Calculated properties

orthorhombic Mn1 Mo2 Ti1 V4 (Pmmn), under biaxial strain of -1.6% in the (001) plane by DFT-r2SCAN → average volume per atom 13.7 Å3/atom
hexagonal Ni3N, uniaxially strained by -0.5% along [1-100] by DFT-r2SCAN → average volume per atom 9.6 Å3/atom
CrCo (P-6m2) by DFT (LDA) → average volume per atom 10.2 Å3/atom
hexagonal Xe (P63/mmc), P = 3 GPa by r2SCAN+D3(BJ) → average volume per atom 44.1 Å3/atom
TiCoSi (F-43m) by DFT-r2SCAN → average volume per atom 14.2 Å3/atom
monoclinic Bi1 O6 Sr2 Zr1 (P21/c), uniaxially strained by -0.75% along [010] by MACE-MPA-0 (machine-learned potential) → average volume per atom 15.2 Å3/atom
cubic Ni1 Re1 Sn1 (P-43m), P = 5 GPa by DFT-PBEsol → average volume per atom 16.0 Å3/atom
orthorhombic Ga1 Y1 (Cmcm) by DFT-HSE06 → average volume per atom 24.1 Å3/atom [experimental value: volume 23.79 Å³/atom (diffraction)]
cubic Au1 Co4 Ta1 (F-43m) by DFT-r2SCAN (remark: doubtful) → average volume per atom 12.8 Å3/atom
orthorhombic Si4 Ti1 V1 (F222), under biaxial strain of -3% in the (001) plane by DFT-r2SCAN → average volume per atom 12.6 Å3/atom
monoclinic Ag1 Bi3 Na2 S8 Zr1 (C2/m) by DFT-PBEsol → average volume per atom 23.5 Å3/atom
monoclinic C16H11BrO (P21/c), P = 3 GPa by r2SCAN+D3(BJ) (remark: doubtful: the cell isn't fully relaxed) → average volume per atom 8.8 Å3/atom [experimental value: C16H11BrO (P21/c) at ambient pressure: volume 10.64 Å³/atom (153 K, diffraction)]
triclinic Nb2 Pt1 S6 (P-1), Cm ordering by r2SCAN+D3(BJ) → average volume per atom 19.5 Å3/atom
tetragonal ordered W1.5Mo1.5Ni (P4mm) by DFT-HSE06 → average volume per atom 14.3 Å3/atom
cubic Al1 Co1 Nb1 Ni1 (F-43m) by DFT (LDA) (remark: doubtful) → average volume per atom 12.5 Å3/atom
LuBiO4 (I41/amd) by DFT-HSE06 → average volume per atom 15.1 Å3/atom
Mg3Al2P4 (C2/c), at 3 GPa by SevenNet-0 (machine-learned potential) → average volume per atom 19.2 Å3/atom
Tl2CuCl2Br2 (I4/mmm) by DFT-PBEsol → average volume per atom 26.0 Å3/atom
monoclinic Bi1 La6 Sb1 Se6 (Cm) by DFT-r2SCAN → average volume per atom 36.5 Å3/atom
tetragonal Ge1 P1 Pd5 (P4/mmm) by DFT-r2SCAN → average volume per atom 14.9 Å3/atom
rhombohedral ordered AlAs0.375Sb0.625 (R3m), P = 8 GPa by DFT-r2SCAN → average volume per atom 24.3 Å3/atom
Cd3Ni4Si (P4/mmm), at 9 GPa by GAM → average volume per atom 13.4 Å3/atom
Cu5CoPd3Pt (Pmm2) by DFT-r2SCAN → average volume per atom 13.0 Å3/atom
monoclinic Ni6 Sn1 Sr2 (C2/m), uniaxially strained by +1% along [100] by DFT-r2SCAN → average volume per atom 16.8 Å3/atom
antiperovskite La3InN (Pm-3m), under biaxial strain of +4.5% in the (001) plane by AM05 → average volume per atom 28.3 Å3/atom [experimental value: unstrained La3InN (Pm-3m): volume 26.96 Å³/atom (diffraction)]
monoclinic Ag2 Sr1 Te2 (C2/c) by MACE-MPA-0 (machine-learned potential) → average volume per atom 31.7 Å3/atom
rhombohedral Ag1 I1 Ni2 O6 (R3) by DFT-r2SCAN (remark: not the ground state) → average volume per atom 11.5 Å3/atom
rhombohedral B3 V1 (R-3m), uniaxially strained by -1.6% along [1-100] by DFT-r2SCAN → average volume per atom 7.7 Å3/atom
tetragonal Ge2 La1 Mn1 Pd1 (I-4m2), all spins aligned parallel by AM05 → average volume per atom 18.8 Å3/atom
tetragonal In3 Ta2 (P4/m) by MACE-MPA-0 (machine-learned potential) → average volume per atom 20.1 Å3/atom
rhombohedral Au6 Cd1 (R-3), P = 5 GPa by DFT-r2SCAN → average volume per atom 17.4 Å3/atom
cubic Nb (Pm-3n) by vdW-DF3-opt1 → average volume per atom 18.0 Å3/atom [experimental value: Nb (Im-3m): volume 17.98 Å³/atom (diffraction)]